First-principles data

* Ag₂BaMg₃ (space group P6/mmm, hexagonal): PBEsol computed band gap 0.00 eV
* tetragonal BaO₃Ti (space group P4mm, tetragonal): PBEsol computed band gap 1.80 eV; vs measured: band gap = 3.2 eV (tetragonal, approximate)
* Nb5Pd (space group P4/mmm): PBEsol computed band gap 0.00 eV
* ferroelectric LiO₃Ta (space group R3c, rhombohedral): LDA computed band gap 3.79 eV; vs measured: band gap = 4.8 eV (powder, UV-vis diffuse reflectance)
* Cu₃In (space group I4/mmm, tetragonal): HSE06 computed band gap 0.00 eV
* In₂Se (space group R-3m, rhombohedral): HISS computed band gap 0.00 eV
* ordered Ba₀.₅Sr₀.₅Zn₂Bi₂ (space group P4/mmm, tetragonal), 1:1 superlattice: SG4 computed band gap 0.00 eV
* ordered Pt₃Al₀.₅Ga₀.₅ (space group Fm-3m, cubic), 1:1 superlattice: r2SCAN computed band gap 0.00 eV
* Bi₂Po₃, sheet: LDA computed band gap 0.39 eV
* Sc4RuCo (space group I422): OFR2 computed band gap 0.00 eV
* CaIMgSb, sheet, 2L, parallel, top-layer I over bottom-layer Sb: HSEsol computed band gap 2.07 eV
* MgNbFe2 (space group Fm-3m): r2SCAN computed band gap 0.00 eV
* Ga₂Te₃ (space group I4₁md, tetragonal): PBE0 computed band gap 2.38 eV; vs measured: Ga2Te3 (sphalerite, F-43m): band gap = 1.35 eV (298 K)
* Co₂Mo₂TaTi₂W (space group Pmm2, orthorhombic), 1:1 superlattice: PBEsol+DMFT computed band gap 0.00 eV
* Rb2CuAuC4 (space group P4/mmm), 2 + 2 superlattice: HSE06 computed band gap 2.99 eV
* Fe₃Mn (space group P4/mmm, tetragonal): r2SCAN computed band gap 0.00 eV
* CuGeAsTe (space group R3m): r2SCAN computed band gap 0.00 eV
* Y4Ru2Zn2BC (space group Pmma), 2 + 2 superlattice: PBEsol+DMFT computed band gap 0.00 eV
* AsPS₄Sc₆ (space group Pmmn, orthorhombic), 2:2 superlattice: PBEsol computed band gap 0.00 eV
* SnGeTe2, sheet, two layers, parallel, Sn over Te: rev-vdW-DF2 computed band gap 0.00 eV
* ordered Ba₀.₅Sr₀.₅NiZnSi₂ (space group C222, orthorhombic): LDA computed band gap 0.00 eV
* orthorhombic LaO₄Ta: GW (G₀W₀@r2SCAN) computed band gap 5.21 eV
* Ag2In (space group Cmcm): LDA computed band gap 0.00 eV
* CuAu-ordered CuInS₂: PBEsol computed band gap 0.00 eV; vs measured: CuInS2 (chalcopyrite, I-42d): band gap = 1.5 eV